As measured, Mg0.5Zn0.5O (alloy, P63mc) has a band gap of 4.5 eV (film). Calculations on ordered Mg0.5Zn0.5O (No. 8) (ε_[100] = +1.5%, uniaxial) with PBE0@PBE yield a theoretical Eg (direct) of 4.302 eV.
Calculations on HfCo2Si (P4/mmm) with CHGNet 0.3.0 (machine-learned potential) (remark: doubtful: it relaxed to a cell whose proportions differ from the given one's by over 8%) yield an atomic volume of 13.2 Å3/atom.